Within optPBE-vdW, the (010) face of Al<sub>2</sub>BAs<sub>3</sub> (Imm2) (5.7 Å thick film) is found to have a surface energy of 1.10 J/m2.

Co<sub>Cd</sub> in CdIn<sub>2</sub>O<sub>4</sub> (cadmium indate) (I4<sub>1</sub>/amd) (1 of 4 replaced) was studied in DD-PBE0 (remark: doubtful), where its calculated widest gap near the Fermi level equals 2.272 eV.

Si substituting for Sb in La3SbO3 (P-1) (1 in 4) was studied in HSE, where its calculated gap between filled and empty levels equals 0.000 eV.

Within r2SCAN+SOC, the (11-20) face of Ti<sub>2</sub>RhC (R-3m) (8.9 Å thick film) (remark: doubtful: it includes the strain energy of another functional's geometry) is found to have a surface energy of 2.44 J/m2.

The (10-10) face of Hf<sub>3</sub>Ir<sub>2</sub>RhAl<sub>3</sub> (P-62m) (12.4 Å thick film) was studied in GGA-PBEsol, where its calculated band gap equals 0.00 eV.

The (100) surface of AgAl3 (P4/nmm) (12.9 Å film) was studied in HLE17 (remark: doubtful), where its density of states within about 0.2 eV of the Fermi level equals 0.379 states/eV per atom.

Within HISS, the (11-20) face of La<sub>6</sub>RhCo<sub>2</sub> (P-31m) (10.4 Å thick film) is found to have a density of states within about 0.2 eV of the Fermi level of 0.751 states/eV per atom.

CaNiSi<sub>2</sub> (P6<sub>3</sub>/mmc) was studied in r2SCAN+rVV10, where its density of states within about 0.2 eV of the Fermi level equals 0.295 states/eV per atom.

Within GGA-PBEsol, neutral V<sub>Sb</sub> (site 5 of 5) in Ga<sub>3</sub>Al<sub>3</sub>AsSb<sub>5</sub> (Pm) (24-atom simulation cell, with respect to the elemental phases) is found to have a defect formation energy of 3.03 eV.

The (010) face of Sc<sub>2</sub>InN<sub>3</sub> (Pmmn) (9.1 Å thick film) was studied in EV93, where its calculated smallest direct gap equals 1.549 eV.

The (001) face of B19 VPt (Pmma) (14.2 Å thick film) was studied in r2SCAN+SOC (remark: doubtful: it includes the strain energy of another functional's geometry), where its surface energy equals 2.15 J/m2.

Neutral V<sub>Mo</sub> in Hf<sub>2</sub>Mo<sub>3</sub>Cr (R-3m) (24-atom simulation cell, with respect to the elemental phases) was studied in HSE (remark: doubtful: it includes the strain energy of another functional's geometry), where its defect formation energy equals 4.18 eV.

The (001) face of YBiO<sub>4</sub> (P2/c) (5.4 Å thick film) was studied in GGA-PBEsol, where its ionization energy equals 7.25 eV.

Within GGA-PBEsol, a (001) film of Sc3GeS2 (about 11 Å thick ({110} on the underlying cubic axes)) is found to have a work function of 2.83 eV.

Within Stillinger-Weber (force field), Cd<sub>5</sub>HgS<sub>5</sub>Se (Pm) is found to have a volume of 25.3 Å³/atom.

Within r²SCAN, HfAs (Cmcm) is found to have a density of states within about 0.4 eV of the Fermi level of 0.395 states/eV per atom.

The (010) face of ordered Mg<sub>0.2</sub>Cd<sub>0.2</sub>Zn<sub>0.6</sub>Te (Imm2) (8.8 Å thick film) was studied in WC (remark: doubtful: it includes the strain energy of another functional's geometry), where its surface energy equals 0.35 J/m2.

Within SevenNet-0 (machine-learned potential), Cs<sub>2</sub>CuMnCl<sub>6</sub> (I4/mmm) is found to have a shear modulus (Hill average) of 8.83 GPa, a Young's modulus (Hill average) of 22.31 GPa, an elastic constant C11 of 24.05 GPa, an elastic constant C12 of 10.83 GPa, an elastic constant C13 of 8.21 GPa and an elastic constant C33 of 41.38 GPa.

Within GGA-PBEsol, a neutral Si vacancy (9-fold site) in HfRh6Si4 (P-6m2) (33-atom cell) is found to have a density of states within about 0.4 eV of the Fermi level of 0.465 states/eV per atom.

A neutral Te vacancy (site 2 of 4) in HfSnS2Te2 (P3m1) (36-atom cell) was studied in optB88-vdW, where its density of states within about 0.4 eV of the Fermi level equals 0.403 states/eV per atom.

Co<sub>4</sub>PtNi (P6/mmm) was studied in HSE (remark: doubtful: it includes the strain energy of another functional's geometry), where its energy of formation equals -0.22 eV/atom.

Y<sub>2</sub>Pd<sub>2</sub>Pt<sub>4</sub>Si (C2/m) was studied in AM05 (remark: doubtful: it includes the strain energy of another functional's geometry), where its energy of mixing from Y2Pt6Si and Y2Pd6Si in the R-3m structure equals -14.49 meV/atom.

Zr<sub>La</sub> (next to 4 Al and 4 Mg) in MgLa<sub>3</sub>Al<sub>2</sub> (P-3m1) (1 of 18 replaced) was studied in OFR2, where its density of states within about 0.4 eV of the Fermi level equals 0.726 states/eV per atom.

The (110) surface of BaAu2InSn (P4/nmm) (9.8 Å film) was studied in HSE (remark: doubtful: it includes the strain energy of another functional's geometry), where its surface energy equals 0.60 J/m2.

Within GGA-PBEsol, Sn<sub>3</sub>GeSi<sub>10</sub> (Cm) is found to have a density of states within about 0.4 eV of the Fermi level of 0.136 states/eV per atom.

Within GGA-PBEsol, a thin film exposing the (110) face of CoPt<sub>2</sub>Cu (approximately 8 Å thick, with Al on the outermost Co sites) is found to have a density of states within about 0.2 eV of the Fermi level of 0.809 states/eV per atom, a spin polarisation near the Fermi level of -39.29 % and a largest spin moment on one atom of 1.965 μB.

Within r²SCAN, the (101) surface of Ba4AsP (P4/mmm) (8.8 Å film) is found to have an ionization energy of 1.86 eV.

kagome-staircase nickel orthovanadate was studied in HISS, where its calculated widest gap near the Fermi level equals 4.236 eV, its calculated gap between filled and empty levels equals 4.236 eV and its largest spin moment on one atom equals 1.752 μB. Measurements on it find a band gap of 2.29 eV (Kagome staircase, single crystal, 300 K, optical absorption) and an ordered moment of 2.4 μB (single crystal, for Ni, 0.1 K, single-crystal neutron diffraction).

A thin film exposing the (010) face of BaSr<sub>2</sub>Ga<sub>2</sub>Si<sub>2</sub> (~12 Å thick, indexed on the ordered crystal's axes, outermost Ba replaced by Na) was studied in HSE, where its work function equals 3.21 eV.

Within r²SCAN, the (10-10) face of Zr<sub>8</sub>NO<sub>2</sub> (P-3m1) (11.7 Å thick film) is found to have a mean distance to the nearest neighbour of 2.115 Å, a distance between the film's outermost nuclei of 9.970 Å and a shortest distance between two atoms of 2.080 Å.

Neutral S<sub>i</sub> in ordered Cd<sub>0.875</sub>Hg<sub>0.125</sub>S<sub>0.875</sub>Se<sub>0.125</sub> (R3m) (simulation box of 48 atoms) was studied in r2SCAN+D3(BJ)-ATM, where its calculated widest gap near the Fermi level equals 0.655 eV and its calculated gap between filled and empty levels equals 0.655 eV.

Neutral N<sub>i</sub> in Ir<sub>3</sub>RhIn<sub>4</sub> (I4/mmm) (simulation box of 32 atoms) was studied in r2SCAN+SOC, where its density of states within about 0.4 eV of the Fermi level equals 0.476 states/eV per atom.